DFT results

Compound, Symmetry, Case, experiment, Functional, Remark, Result
Fe₇Sn, I4/mmm, -, -, SCAN+rVV10, -, net moment 2.20 μB/atom
V₂CrSi₆, C222, +3% biaxial strain in the (100) plane, -, DFT-r2SCAN, -, lattice constant a 4.428 Å; lattice constant b 8.025 Å; lattice constant c 6.490 Å; density 4.643 g/cm³; mean distance to the nearest neighbour 2.509 Å; shortest distance from Si to its first shell of neighbours 2.499 Å
tetrafluoroethylene, P2₁/c, at 6 GPa, -, evGW0@r2SCAN, -, calculated smallest direct gap 9.688 eV
PbMg2Zn2SeTe4, Cm, -, -, DFT (LDA), -, calculated band gap 1.19 eV
Ti4CoCu8Al3, P4/mmm, +0.8% biaxial strain in the (001) plane, -, PET-OMat-S (machine-learned potential), -, volume 13.6 Å³/atom
Cs₂CaSnO₄, P1, -, -, SevenNet-l3i5 (machine-learned potential), -, bulk modulus 65 GPa
Cs₂CaClI₃, Immm, -, -, DFT-PBEsol, -, energy of formation -1.90 eV/atom
RuAu₇, I4/mmm, -, -, SevenNet-0 (machine-learned potential), doubtful, shear modulus (Hill average) 13.21 GPa; Young's modulus (Hill average) 38.35 GPa; highest zone-centre vibration of the computed cell 140.9 cm⁻¹; Poisson's ratio (Hill average) 0.452; longitudinal speed of sound in a polycrystal 2.943 km/s; transverse speed of sound in a polycrystal 0.874 km/s
Pd₂Ge, P4/nmm, +2.4% biaxial strain in the (001) plane, -, PET-MAD-S 1.6 (machine-learned potential), -, "energy relative to the unstrained cell 12.28 meV/atom; mean in-plane stress, positive in tension 5.018 GPa"
C₂₈H₂₀N₂O₄, C2/c, at 1.5 GPa, -, HSE06+D3(BJ), -, calculated smallest direct gap 1.825 eV
Mo₂RhCu₅, Amm2, -, -, DFT-r2SCAN, -, density 9.832 g/cm³; mean distance to the nearest neighbour 2.546 Å; lattice constant a 4.248 Å; lattice constant b 5.305 Å; lattice constant c 9.180 Å; mean distance from the Cu site to its 12 nearest neighbours 2.633 Å
La₂Mo₂C₃, C2/m, +3% biaxial strain in the (100) plane, -, TM, "doubtful: the average over energy may be far from the value at the Fermi level itself, and can even change the other way", density of states within about 0.2 eV of the Fermi level 0.430 states/eV per atom
CsRbNa₂Cd₂O₄, C2, "+2.4% biaxial strain in the (001) plane, other dimensions held", -, PET-OMat-S (machine-learned potential), -, "energy relative to the unstrained cell 6.541 meV/atom; mean in-plane stress, positive in tension 2.090 GPa"
Rh₂SiAs, Pmc2₁, -, -, DFT-r2SCAN, -, density of states within about 0.2 eV of the Fermi level 0.164 states/eV per atom
cubic cadmium selenide, F4̄3m, +1.5% uniaxial strain along [111], unstrained CdSe (P63mc): volume 28.05 Å³/atom (diffraction), PET-OMAD-S (machine-learned potential), -, volume 28.3 Å³/atom
Mn₂Hf₂CSi₂, I4/mmm, -, -, DFT-r2SCAN, -, density of states within about 0.2 eV of the Fermi level 0.500 states/eV per atom; spin polarisation near the Fermi level -6.78 %; largest spin moment on one atom 1.304 μB